Q: What does LDA+SOC give for Ba2IrZn6 (P-3m1)?
A: The volume per atom is 20.1 Å^3/atom.

Task: estimate the optB88-vdW result for Cs2Hg3Sn2S8 (P-1).
Answer: volume per atom 30.5 Å^3/atom

Task: estimate the SevenNet-0 (machine-learned potential) result for AuSb (R-3m).
Answer: volume per atom 24.1 Å^3/atom

Q: What does r2SCAN+SOC give for LaYCu2Hf4N8 (Amm2)?
A: The volume per atom is 12.3 Å^3/atom.

Q: What does r2SCAN meta-GGA give for Ni2Cu4Al (R3m)?
A: The volume per atom is 11.6 Å^3/atom.

Task: estimate the r2SCAN+D3(BJ) result for Ti3Te2Se (C2/m).
Answer: volume per atom 21.2 Å^3/atom

Task: estimate the DFT (PBEsol) result for TaTi6Nb5Al12 (I4mm).
Answer: volume per atom 16.1 Å^3/atom

Task: estimate the DFT (PBEsol) result for Ir4Cu3Ni (Fmm2).
Answer: volume per atom 12.8 Å^3/atom

Task: estimate the PET-OMat-S (machine-learned potential) result for Nb10FeCo (I4/mmm).
Answer: volume per atom 17.1 Å^3/atom

Q: What does HSE06 hybrid DFT give for PbSrHfS4 (Cmmm)?
A: The volume per atom is 25.7 Å^3/atom.

Task: estimate the DFT (PBEsol) result for La2TaN3O (Immm).
Answer: volume per atom 14.6 Å^3/atom

Q: What does PET-OMAD-S (machine-learned potential) give for Rh3In4 (R-3m)?
A: The volume per atom is 18.1 Å^3/atom.

Task: estimate the MACE-MPA-0 (machine-learned potential) result for delafossite copper indium oxide (R-3m).
Answer: volume per atom 14.4 Å^3/atom
As measured, it has a volume of 13.60 Å³/atom (diffraction).

Task: estimate the r2SCAN meta-GGA result for CrAlF6 (R-3).
Answer: volume per atom 11.2 Å^3/atom

Q: What does HSEsol+SOC give for Cu4In2SnSb (Pm)?
A: The volume per atom is 17.6 Å^3/atom.

Q: What does PET-OMat-S (machine-learned potential) give for Sr2RhH5 (I4mm)?
A: The volume per atom is 13.9 Å^3/atom.

Task: estimate the r2SCAN meta-GGA result for BaMgAg (Pnma).
Answer: volume per atom 30.8 Å^3/atom

Task: estimate the HSE06 hybrid DFT result for SrAlSiH (P3m1).
Answer: volume per atom 19.0 Å^3/atom

Q: What does DFT (PBEsol) give for ZrMnPt2 (I4/mmm)?
A: The volume per atom is 15.7 Å^3/atom.

Task: estimate the PET-OMat-S (machine-learned potential) result for Fe2Ni (Cmcm).
Answer: volume per atom 11.4 Å^3/atom

Q: What does PET-OMat-S (machine-learned potential) give for Ir2Co4Ni (Imm2)?
A: The volume per atom is 11.9 Å^3/atom.

Task: estimate the r2SCAN meta-GGA result for Mg4La6BC (C2/m).
Answer: volume per atom 29.0 Å^3/atom

Q: What does DFT (PBEsol) give for Mg2ZnNiF8 (P-1)?
A: The volume per atom is 11.2 Å^3/atom.

Q: What does DFT (PBEsol) give for MnPd4Al5 (P4/mmm)?
A: The volume per atom is 13.7 Å^3/atom.